FeAu7 intermetallic (space group Fm-3m) was studied in MACE-MPA-0 (machine-learned potential) (remark: not the ground state; without LO-TO splitting), where its maximum zone-center phonon frequency (no LO-TO splitting) equals 140 1/cm. Within DFT (PBEsol), ZnAl2SiN4 (space group I-42m) (using the ZnAl2GeN4 cell parameters) (remark: without LO-TO splitting) is found to have a maximum zone-center phonon frequency (no LO-TO splitting) of 767 1/cm. Cu2MgO4 (copper magnesium oxide) (space group I41/amd) was studied in DFT (PBEsol) (remark: without LO-TO splitting), where its maximum zone-center phonon frequency (no LO-TO splitting) equals 686 1/cm. Within DFT (PBEsol), Ca4La4IrRu intermetallic (space group I4/mmm) (biaxially strained by -1% in the (001) plane) (remark: without LO-TO splitting) is found to have a maximum zone-center phonon frequency (no LO-TO splitting) of 216 1/cm. Within PET-OMat-S (machine-learned potential), Mg2SeTe (space group R-3m) (remark: without LO-TO splitting) is found to have a maximum zone-center phonon frequency (no LO-TO splitting) of 295 1/cm. SrSF (space group C2/m) was studied in DFT (PBEsol) (remark: without LO-TO splitting), where its maximum zone-center phonon frequency (no LO-TO splitting) equals 505 1/cm. Zr3SSe5 (space group P3m1) (biaxially strained by -1% in the (0001) plane) was studied in r²SCAN+D3(BJ) (remark: without LO-TO splitting), where its maximum zone-center phonon frequency (no LO-TO splitting) equals 322 1/cm. PdAu2Zn2 intermetallic (space group R-3m) was studied in HISS (remark: without LO-TO splitting), where its maximum zone-center phonon frequency (no LO-TO splitting) equals 178 1/cm. Ga3AlAsP3 (space group Pmm2) was studied in DFT (PBEsol) (remark: without LO-TO splitting), where its maximum zone-center phonon frequency (no LO-TO splitting) equals 418 1/cm. Within DFT (PBEsol), CaMgSeS (space group Amm2) (remark: without LO-TO splitting) is found to have a maximum zone-center phonon frequency (no LO-TO splitting) of 346 1/cm. Within DFT-LDA, Ca2SCl2 (space group P-3m1) (remark: without LO-TO splitting) is found to have a maximum zone-center phonon frequency (no LO-TO splitting) of 295 1/cm. Cs2ZnCl4 (cesium zinc chloride) (space group I4/mmm) was studied in r2SCAN meta-GGA (remark: without LO-TO splitting), where its maximum zone-center phonon frequency (no LO-TO splitting) equals 228 1/cm. Within r2SCAN meta-GGA, VPd2Ni intermetallic (space group P4/mmm) (using the VPd2Au cell parameters) (remark: without LO-TO splitting) is found to have a maximum zone-center phonon frequency (no LO-TO splitting) of 209 1/cm. Within PET-OMat-S (machine-learned potential), Sr4Zn intermetallic (space group Pm-3m) (remark: without LO-TO splitting) is found to have a maximum zone-center phonon frequency (no LO-TO splitting) of 147 1/cm. Ba2Ga3Si (barium gallium silicide) (space group P-6m2) was studied in PET-OMAD-S (machine-learned potential) (remark: without LO-TO splitting), where its maximum zone-center phonon frequency (no LO-TO splitting) equals 316 1/cm. In2GaN3 (space group Imm2) was studied in DFT (PBEsol) (remark: without LO-TO splitting), where its maximum zone-center phonon frequency (no LO-TO splitting) equals 615 1/cm. Within PET-OMat-S (machine-learned potential), Cu2SiO4 (space group I-42d) (biaxially strained by +0.8% in the (001) plane) (remark: without LO-TO splitting) is found to have a maximum zone-center phonon frequency (no LO-TO splitting) of 857 1/cm. Within HSE06 hybrid DFT, MgBeSn2P2As2 (space group P1) (+1% biaxial strain in the (001) plane) (remark: without LO-TO splitting) is found to have a maximum zone-center phonon frequency (no LO-TO splitting) of 520 1/cm. Au3Cu5 intermetallic (space group Cmmm) (at p = 9 GPa) was studied in PET-MAD-S 1.6 (machine-learned potential) (remark: without LO-TO splitting), where its maximum zone-center phonon frequency (no LO-TO splitting) equals 231 1/cm. Measurements on unstrained CrO2 (P42/mnm) find a highest zone-centre phonon of 682 cm⁻¹ (polarized Raman spectroscopy). CrO2 (chromium oxide) (space group Fm-3m) (using the WO2 cell parameters) was studied in PET-OMat-S (machine-learned potential) (remark: without LO-TO splitting), where its maximum zone-center phonon frequency (no LO-TO splitting) equals 432 1/cm. Within DFT (PBEsol), In2Al2P3As (space group Pmm2) (remark: without LO-TO splitting) is found to have a maximum zone-center phonon frequency (no LO-TO splitting) of 414 1/cm. PbTa2O6 (lead tantalum oxide) (space group C2/m) was studied in MACE-MPA-0 (machine-learned potential) (remark: without LO-TO splitting), where its maximum zone-center phonon frequency (no LO-TO splitting) equals 805 1/cm. In experiments on unstrained AlAs (zinc blende, F-43m), the highest zone-centre phonon is 363 cm⁻¹ (Raman). Within GFN1-xTB (tight binding), B8 AlAs (biaxially strained by -1.2% in the (0001) plane) (remark: doubtful: it relaxed to a cell whose proportions differ from the given one's by over 8%; without LO-TO splitting) is found to have a maximum zone-center phonon frequency (no LO-TO splitting) of 288 1/cm. Experimentally, SiO2 (P3221) at ambient pressure has a highest zone-centre phonon of 1157 cm⁻¹ (1.5 K, infrared reflectivity fit). α-quartz SiO2 (space group P3221) (at p = 4.5 GPa) was studied in DFT (PBEsol) (remark: without LO-TO splitting), where its maximum zone-center phonon frequency (no LO-TO splitting) equals 1125 1/cm.